First-principles data

Within HSE06, LaGaO3 in I4/mcm is found to have a calculated band gap of 4.9 eV. Measurements on LaGaO3 (Pnma) find a band gap of 4.4 eV. SrCaSn2O6 in Imm2 was studied in HSE06, where its calculated band gap equals 3.8 eV. Within HSE06, ZnTl$_{2}$Te$_{2}$ in Ibam is found to have a calculated band gap of 0.9 eV. niobium oxydibromide in P-1 was studied in HSE06, where its calculated band gap equals 1.7 eV. Within HSE06, SbBO$_{4}$ in I4$_{1}$/amd is found to have a calculated band gap of 3.5 eV. KSbP2Se6 in P21 was studied in HSE06, where its calculated band gap equals 2.6 eV. chalcopyrite CdSnP2 in I-42d was studied in HSE06, where its calculated band gap equals 1.1 eV. Experimentally, it has a band gap of 1.14 eV. Within HSE06, TiZr$_{2}$Br$_{6}$ in Cm is found to have a calculated band gap of 1.1 eV. Within evGW0, La$_{2}$PbS$_{4}$ in I-42d is found to have a calculated band gap of 3.8 eV. arsenopyrite-type RuSbTe was studied in HSE06, where its calculated band gap equals 1.1 eV. As measured, RuSbTe (P21/c) has a band gap of 0.5 eV (thermal gap, from data above 500 K, resistivity vs temperature). Sn$_{2}$OBr$_{2}$ in C2/m was studied in HSE06, where its calculated band gap equals 3.0 eV. HfRh2Pt in P4/mmm was studied in r2SCAN, where its calculated band gap equals 0.0 eV.